compound & symmetry & system & method & remark & result & measured \\
\hline
NiBiTe & Pmn21, No. 31 & Co_Ni center, substitution level 1/8 & optB86b-vdW & - & DOS within ~0.4 eV of E_F 0.553 states/eV per atom & - \\
RuTlOCl4 & - & V_Tl^{0} center in a sheet, 28-atom simulation cell & rMS-RPBEl & - & work function φ 6.7 eV & - \\
double perovskite tricalcium tellurate & - & Cd_Ca center (6-fold site), substitution level 1/12 & AM05 & - & calculated largest eigenvalue gap in the neighborhood of the Fermi level 3.182 eV; calculated E_gap (HOMO-LUMO) 3.182 eV & - \\
Nd2Ni2Al & Immm, No. 71 & - & HSE06 & - & DOS within ~0.2 eV of E_F 0.558 states/eV per atom; spin polarisation near the Fermi level 9.11 %; largest single-site spin moment (m_max) 3.072 Bohr magnetons & - \\
BaPdZnAl & R3m, No. 160 & Zn_Al^{0} center, 32-atom supercell, referenced to the pure elements & HSE06 & doubtful: it includes the strain energy of another functional's geometry & E_form 0.3 eV & - \\
(001) BaMg2Au surface & Cmcm, No. 63 & 16.8 Å slab & PET-OMAD-S (machine-learned potential) & - & surface energy per unit area 0.6 J m⁻² & - \\
MnRh6CdIn4 & Cmmm, No. 65 & - & r2SCAN & - & net magnetic moment μ 0.4 μB per atom & - \\
ordered HfS0.5Se1.5 & P2/m, No. 10 & sheet, 2-layer-thick film & HSE06+D3 & - & calculated band gap 1.3 eV & bulk HfS0.5Se1.5 (alloy, P-3m1): band gap = 1.35 eV (300 K, optical absorption edge) \\
(001) Ti2Ga surface & Cmcm, No. 63 & 11.3 Å slab & r2SCAN & - & work function φ 4.3 eV & - \\
Nb6MnRh & Pm-3 & Au substituting for Rh, 1 in 4 & r2SCAN+SOC & - & energy of substitution 0.5 eV & - \\
Pd6MgIn & Cmmm, No. 65 & - & LDA & - & volume per atom 15 A^3/atom & - \\
(100) Mg6AuGa surface & I4/mmm, No. 139 & 4.9 Å slab & HSE06 & doubtful & DOS within ~0.2 eV of E_F 0.333 states/eV per atom & - \\
(010) In2AlNP2 surface & Imm2, No. 44 & 3.9 Å slab & HSE06 & - & valence band maximum below the vacuum level 4.9 eV & - \\
(11-20) RuIrNi2Al4 surface & R-3m, No. 166 & 10.4 Å slab & HISS & doubtful: it includes the strain energy of another functional's geometry & surface energy per unit area 1.9 J m⁻² & - \\
CoAsS (cobalt arsenide sulfide) & Pca21, No. 29 & (010) facet, 16.5 Å slab & r2SCAN+rVV10 & - & surface energy per unit area 1.7 J m⁻² & - \\
(010) Y2Cu2O5 surface & C2/m, No. 12 & 3.9 Å slab & HISS & doubtful: this k-mesh is coarse for a metal & valence band maximum below the vacuum level 5.2 eV & - \\
Sn5Ge7 & P-4m2, No. 115 & P_Ge center (site 4 of 4), substitution level 1/14 & HSE06 & - & DOS within ~0.4 eV of E_F 0.169 states/eV per atom & - \\
Au2Zn3Sn2 & P63/mmc, No. 194 & - & HSE06 & - & DOS within ~0.4 eV of E_F 0.289 states/eV per atom & - \\
Rb2GeBr2I2 & I4/mmm & - & PBEsol & - & softest optical mode frequency at q = 0 (negative if unstable) 31.74 1/cm & - \\
HfCu2In & Fm-3m & (110) surface, 4.5 Å film & r2SCAN & - & mean distance to the closest neighbouring atom 2.713 angstrom; vertical distance between the film's topmost and bottommost nuclei 2.807 angstrom; min. internuclear distance 2.646 angstrom & - \\
ordered Hf0.5Ti0.5Ni & R-3m, No. 166 & - & PET-OMat-S (machine-learned potential) & - & formation energy from the elements -0.4 eV atom⁻¹ & - \\
(100) MgGa2GeO6 surface & C2/c, No. 15 & 8.3 Å slab & r2SCAN & - & valence band maximum below the vacuum level 7.7 eV & - \\
(110) Sc2In2GaN5 surface & C2/m, No. 12 & 12.1 Å slab & HISS & doubtful: it includes the strain energy of another functional's geometry & surface energy per unit area 2.2 J m⁻² & - \\
V4CoOs3 & Im-3m, No. 229 & - & MACE-MPA-0 (machine-learned potential) & - & incompressibility 239 GPa & - \\